ordered Mg0.5Zn1.5SiO4 [C2, no. 5] | DFT (LDA) | theoretical widest gap near the Fermi level: 3.111 eV | theoretical gap between filled and empty levels: 3.111 eV
NbInO4 [P2/c, no. 13], Hg_In defect, substituted fraction x = 1/4 | DFT-HSE06 | theoretical widest gap near the Fermi level: 3.150 eV | theoretical gap between filled and empty levels: 0.370 eV | net spin moment of the cell: 1 μB | largest spin moment on one atom: 0.206 μB
Cr2CoGaO6 [R3] | DFT-HSE06 | theoretical widest gap near the Fermi level: 3.373 eV | theoretical gap between filled and empty levels: 3.373 eV | largest spin moment on one atom: 2.883 μB
ordered Cd0.8Hg0.2Te [Cm, no. 8], H_i (q = 0) defect, supercell size: 30 atoms | DFT-HSE06 | theoretical widest gap near the Fermi level: 1.054 eV | theoretical gap between filled and empty levels: 0.000 eV [observed: undoped Cd0.8Hg0.2Te (alloy, F-43m): band gap = 1.05 eV (300 K, optical transmission)]
KHTeOF4 [P21, no. 4], V_F (q = 0) defect (site 3 of 4), supercell size: 32 atoms | DFT-HSE06 | theoretical widest gap near the Fermi level: 3.111 eV | theoretical gap between filled and empty levels: 2.223 eV | net spin moment of the cell: 1 μB
ordered Sr2NBr0.5I0.5 [R-3m, no. 166], V_Sr (q = 0) defect (site 2 of 2), supercell size: 32 atoms | DFT-HSE06 | theoretical widest gap near the Fermi level: 1.271 eV | theoretical gap between filled and empty levels: 0.050 eV | net spin moment of the cell: 2 μB | largest spin moment on one atom: 0.631 μB
Bi2Ge3O9 [P63/m, no. 176], Se_Ge defect, substituted fraction x = 1/6 | GW (G0W0 from r²SCAN) | theoretical widest gap near the Fermi level: 4.559 eV | theoretical gap between filled and empty levels: 4.559 eV
Ta2TiMgO8 [C2, no. 5] | r²SCAN+D3(BJ) | theoretical widest gap near the Fermi level: 3.478 eV | theoretical gap between filled and empty levels: 3.478 eV